First-principles data

| Compound | Symmetry | Case | Theory | Result | measured |
|---|---|---|---|---|---|
| ordered W0.5Mo0.5SSe | P3m1 | -3.6% biaxial strain in the (0001) plane, other dimensions held | GLLB-SC | direction-averaged hole mass mh (harmonic mean) 0.857 mₑ | - |
| CoN | F-43m | -3.6% uniaxial strain along [111], other dimensions held | PET-OMAD-S (machine-learned potential) | lowest ω_opt(Γ) (< 0 if imaginary) 658.3 cm⁻¹ | - |
| Fe3GeS4O | P-6m2 | - | PET-OMat-S (machine-learned potential) | lowest ω_opt(Γ) (< 0 if imaginary) -86.71 cm⁻¹ | - |
| CsCl-type LiAu | Pm-3m | +2% biaxial strain in the (111) plane | MACE-MPA-0 (machine-learned potential) | ΔE vs. the undeformed cell 4.519 meV atom⁻¹; mean in-plane stress (negative in compression) 2.256 GPa | - |
| GaS | - | sheet, on the lattice of GaSe | PBE+D3 | EA 4.7 eV | - |
| RhAuSn2 | P-3m1 | - | PBEsol | volume per atom 21 Å^3/atom | - |
| aragonite-type BaCO3 | - | - | PBEsol | static k value 8 | static permittivity 8.53 (powder, 291 K, dielectric measurement at 200 kHz) |
| RhNiAl2 | P4/mmm | - | PBE | second-order elastic constant C13 149.3 GPa; second-order elastic constant C33 225.7 GPa; second-order elastic constant C44 112.5 GPa; Poisson's ratio (Voigt–Reuss–Hill average) 0.307; polycrystalline longitudinal elastic wave velocity vl 6.339 km/s; aggregate shear-wave velocity VS 3.348 km/s | - |